Simulation summary

- BaMgTe2 in P4/mmm: LDA computed E_g 0.0 eV
- HgBr (mercurous bromide) in I4/mmm: HSEsol computed E_g 3.0 eV
- Ba₅Ga₆ in P6̄m2: PBEsol computed E_g 0.0 eV
- Cs₃Cl₂Br in P6̄m2, +0.8% uniaxial deformation along [0001]: LDA computed E_g 4.4 eV
- Ta3TiC2Pb2 in P3m1, on the lattice of Ta3TiC2Ge2: HSEsol computed E_g 0.0 eV
- Ag₁₃In₃ in Amm2: HSE06 computed E_g 0.0 eV
- Na₂AuCoO₄ in Pm, -2% (100) biaxial strain: HSE06 computed E_g 3.6 eV
- C₂₀H₁₀N₄Se₂ in P1̄: HSE06+D3(BJ) computed E_g 0.0 eV
- C₆N₆O₃ in P2₁, +1.5% (001) biaxial strain: r2SCANh computed E_g 3.6 eV
- RbKCo4Te4 in C2/m, spins ferromagnetic: PBEsol computed E_g 0.0 eV
- delafossite CuInO2 in R-3m: HISS computed E_g 2.7 eV
- C₈H₈BrNO₂ in P2₁, +2.25% shear deformation between [100] and [010]: DD-r2SCANH computed E_g 4.9 eV
- Pt₂Cu₄Al in C2/m, same cell size and shape as Co₂Cu₄Al: r²SCAN computed E_g 0.0 eV
- ZrTiTe4 in P2/m, -2% uniaxial strain along [001]: rev-vdW-DF2 computed E_g 0.0 eV
- NiO (nickel oxide) in Pca2₁, same cell size and shape as SnO: HSE06 (remark: doubtful) computed E_g 2.3 eV [expt.: unstrained NiO (NaCl type, Fm-3m): band gap 4.0 eV (approximate experimental value)]
- Zr2TiS6 in P-31m, P-31m order with 33% unlike pairs: LDA computed E_g 0.4 eV
- In₆GaAs₇ in R3, same cell size and shape as In₆GaP₇: WC computed E_g 0.3 eV
- FeCoPI, sheet, +2% biaxial strain in its plane: LDA computed E_g 0.0 eV
- IrCu₅ in R32: PBEsol computed E_g 0.0 eV
- Fe₂Pd₂Ni₃ in C2/m, -0.8% (001) biaxial strain: r²SCAN computed E_g 0.0 eV
- Bi3SbSe2Te4 in Pm, +2% biaxial strain in the (010) plane, other dimensions held: r²SCAN computed E_g 0.5 eV
- AlH₃ (aluminum hydride) in R3̄c, at 20 GPa: GW (G0W0 from PBEsol) computed E_g 4.3 eV [expt.: AlH3 (R-3c) at ambient pressure: optical gap 3.72 eV (powder, UV-vis diffuse reflectance absorption edge)]
- Ga₄B₄As₆BiSb in Pm: HSEsol computed E_g 0.7 eV
- Hf₂SnSe₃Te₃ in P3m1: HSE12s computed E_g 0.0 eV